HoCr6Ge6 (P6/mmm): calculated and measured properties

Lattice constant c: measured: 8.262 Å (diffraction) | calculated: DFT-PBEsol 8.221 Å
Lattice constant a: measured: 5.149 Å (diffraction) | calculated: DFT-PBEsol 5.031 Å